Computed values

Q: What does PBEsol give for N substituting for C (site 2 of 2) in SnC in P63mc (25% N)?
A: The unit-cell parameter a is 3.580 Å, the lattice constant c is 11.59 Å, the ⟨d⟩ from the doped site to its 4 NNs is 2.181 Å and the atomic volume change ΔΩ/Ω0 is 0.985 %.

Q: What does PBE+D3(BJ) give for Sc substituting for Ti in TiAsCl in P3m1 (under -1% of biaxial strain in the (0001) plane, 1 in 9)?
A: The unit-cell parameter a is 3.422 Å, the lattice constant c is 5.987 Å, the ⟨d⟩ from the doped site to its 6 NNs is 2.582 Å and the atomic volume change ΔΩ/Ω0 is 1.121 %.

In the lab, Ti (P6/mmm) shows a = 4.614, c = 2.832 Å (omega, polycrystal, metastable phase retained after 11 GPa shock, high purity, neutron diffraction).
Q: What does LDA give for Ti (titanium) in P6/mmm, hexagonal?
A: The unit-cell parameter a is 4.452 Å and the lattice constant c is 2.769 Å.

Task: estimate the PBEsol result for a (110) film of MgAu (about 9 Å thick).
Answer: unit-cell parameter a 3.261 Å, lattice parameter b 4.611 Å, average nearest-neighbour interatomic distance 2.794 Å and distance between the outermost atomic planes 7.102 Å

Q: What does r²SCAN give for RuCuAl4 in I422?
A: The unit-cell parameter a is 5.937 Å, the lattice constant c is 5.151 Å, the calculated density is 4.986 g/cm³, the average nearest-neighbour interatomic distance is 2.538 Å and the min. internuclear distance is 2.538 Å.

As measured, FeSb3 (Im-3) has a = 9.212 Å (skutterudite).
Task: estimate the PBE result for FeSb3 in Im-3.
Answer: unit-cell parameter a 9.179 Å

Task: estimate the PBE result for GaP (gallium phosphide) in P3m1, trigonal (biaxially strained by +0.75% in the (0001) plane).
Answer: unit-cell parameter a 3.909 Å and lattice constant c 6.374 Å

Task: estimate the PBEsol result for the Sb_Sn defect in SnGe4Si in P3m1, trigonal (1 out of 4).
Answer: unit-cell parameter a 4.099 Å, lattice constant c 10.07 Å, ⟨d⟩ from the doped site to its 4 NNs 2.642 Å and atomic volume change ΔΩ/Ω0 0.709 %

Q: What does PBEsol give for the Ge_Al defect in AlBNSb in R3m, rhombohedral (1 out of 7)?
A: The unit-cell parameter a is 3.442 Å, the lattice constant c is 17.29 Å, the ⟨d⟩ from the doped site to its 3 NNs is 2.406 Å and the atomic volume change ΔΩ/Ω0 is 2.619 %.

Q: What does PBEsol give for the N_O defect (next to 1 Zr) in Pb2ZrTiO6 (PZT 50/50) in P4mm, tetragonal (1 out of 18)?
A: The unit-cell parameter a is 5.591 Å, the lattice constant c is 4.361 Å, the mean dopant–nearest-neighbour distance is 2.081 Å and the atomic volume change ΔΩ/Ω0 is 0.712 %.

Task: estimate the PBE result for the Sn_In defect in w-indium nitride (25% Sn-doped).
Answer: unit-cell parameter a 3.605 Å, lattice constant c 5.790 Å, ⟨d⟩ from the doped site to its 4 NNs 2.171 Å and atomic volume change ΔΩ/Ω0 2.011 %

Q: What does PBE give for Si6CGe5 in Pmm2, orthorhombic?
A: The unit-cell parameter a is 3.820 Å, the lattice parameter b is 11.54 Å and the lattice constant c is 5.374 Å.

Task: estimate the r²SCAN result for the B_Si defect (site 1 of 2) in Si3GeO8 in C2, monoclinic (1 out of 12).
Answer: unit-cell parameter a 6.990 Å, lattice parameter b 6.971 Å, lattice constant c 6.840 Å, ⟨d⟩ from the doped site to its 4 NNs 1.460 Å and atomic volume change ΔΩ/Ω0 -3.091 %

Q: What does r²SCAN give for the Bi_S defect in NaLuS2 (sodium lutetium sulfide) in R-3m, rhombohedral (1 out of 14)?
A: The unit-cell parameter a is 3.917 Å, the lattice constant c is 20.22 Å, the ⟨d⟩ from the doped site to its 6 NNs is 3.010 Å and the atomic volume change ΔΩ/Ω0 is 3.713 %.

Q: What does r²SCAN give for the Ti_Zr defect in C15 ZrV2 in Fd-3m, cubic (12.5% Ti-doped)?
A: The unit-cell parameter a is 7.310 Å, the ⟨d⟩ from the doped site to its 16 NNs is 3.005 Å and the atomic volume change ΔΩ/Ω0 is -1.069 %.

Task: estimate the PBEsol result for Cd8Se5Te3 in Cm, monoclinic.
Answer: unit-cell parameter a 29.80 Å, lattice parameter b 4.412 Å and lattice constant c 7.630 Å

Task: estimate the PBEsol result for the Zn_Al defect (site 2 of 2) in InGaAl2O6 in R3, rhombohedral (1 out of 8).
Answer: unit-cell parameter a 5.040 Å, lattice constant c 13.46 Å, ⟨d⟩ from the doped site to its 6 NNs 2.071 Å and atomic volume change ΔΩ/Ω0 1.684 %

Task: estimate the PBE result for the Ga_In defect (site 1 of 2) in MgIn3 in I4/mmm, tetragonal (1 out of 27).
Answer: unit-cell parameter a 4.564 Å, lattice constant c 9.670 Å, ⟨d⟩ from the doped site to its 12 NNs 3.237 Å and atomic volume change ΔΩ/Ω0 -0.920 %

Q: What does PBEsol give for HfTi4N5 in C2/m, monoclinic?
A: The unit-cell parameter a is 10.01 Å, the lattice parameter b is 3.026 Å and the lattice constant c is 7.400 Å.

Q: What does PBEsol give for Al5GaN6 in P31m, trigonal?
A: The unit-cell parameter a is 5.412 Å and the lattice constant c is 5.029 Å.

As measured, LaIrP (I41md) has a = 4.149, c = 14.278 Å (X-ray diffraction).
Q: What does r²SCAN give for LaIrP in I41md, tetragonal?
A: The unit-cell parameter a is 4.167 Å, the lattice constant c is 14.27 Å, the calculated density is 9.705 g/cm³, the average nearest-neighbour interatomic distance is 2.628 Å and the min. internuclear distance is 2.390 Å.

Task: estimate the PBEsol result for Ba2AlTaO6 (barium aluminum tantalate) in P4/mmm, tetragonal.
Answer: unit-cell parameter a 4.001 Å and lattice constant c 8.014 Å

Q: What does PBE give for substitutional vanadium on the W site in WO3 (tungsten trioxide) in Cmcm, orthorhombic (1 out of 8)?
A: The unit-cell parameter a is 5.487 Å, the lattice parameter b is 5.520 Å, the lattice constant c is 7.524 Å, the ⟨d⟩ from the doped site to its 6 NNs is 1.926 Å and the atomic volume change ΔΩ/Ω0 is -0.941 %.

Task: estimate the PBEsol result for ZrGe3Si2N8 in R-3m, rhombohedral.
Answer: unit-cell parameter a 5.860 Å and lattice constant c 14.24 Å

Task: estimate the PBEsol result for the Ga_Ge defect (4-fold site) in Ge2SiN4 in R3m, rhombohedral (1 out of 8).
Answer: unit-cell parameter a 5.714 Å, lattice constant c 14.05 Å, ⟨d⟩ from the doped site to its 4 NNs 1.908 Å and atomic volume change ΔΩ/Ω0 0.758 %

Task: estimate the r²SCAN result for InGaP2 in P3m1, trigonal.
Answer: unit-cell parameter a 4.002 Å, lattice constant c 6.624 Å, calculated density 4.455 g/cm³, average nearest-neighbour interatomic distance 2.413 Å and min. internuclear distance 2.362 Å

Q: What does r²SCAN give for GeSiO4 in P-421m?
A: The unit-cell parameter a is 4.295 Å and the lattice constant c is 5.561 Å.

Q: What does PBE give for the F_O defect in CuBiOTe in P4/nmm, tetragonal (1 out of 8)?
A: The unit-cell parameter a is 4.068 Å, the lattice constant c is 9.750 Å, the ⟨d⟩ from the doped site to its 4 NNs is 2.529 Å and the atomic volume change ΔΩ/Ω0 is 0.555 %.

Task: estimate the PBEsol result for V2NbTa2C5 in Immm, orthorhombic.
Answer: unit-cell parameter a 3.070 Å, lattice parameter b 4.348 Å, lattice constant c 15.31 Å, calculated density 10.02 g/cm³, average nearest-neighbour interatomic distance 2.152 Å and min. internuclear distance 2.135 Å

Task: estimate the PBE result for D03 Fe3Co in Fm-3m.
Answer: unit-cell parameter a 5.708 Å, calculated density 8.088 g/cm³, average nearest-neighbour interatomic distance 2.472 Å and min. internuclear distance 2.472 Å

In the lab, AgCrSe2 (R3m) shows a = 3.691, c = 21.22 Å.
Task: estimate the PBE result for AgCrSe2 in R3m.
Answer: unit-cell parameter a 3.755 Å and lattice constant c 21.07 Å

Task: estimate the PBE+D3(BJ) result for Al4TeSeS2 in P3m1.
Answer: unit-cell parameter a 3.725 Å and lattice constant c 16.19 Å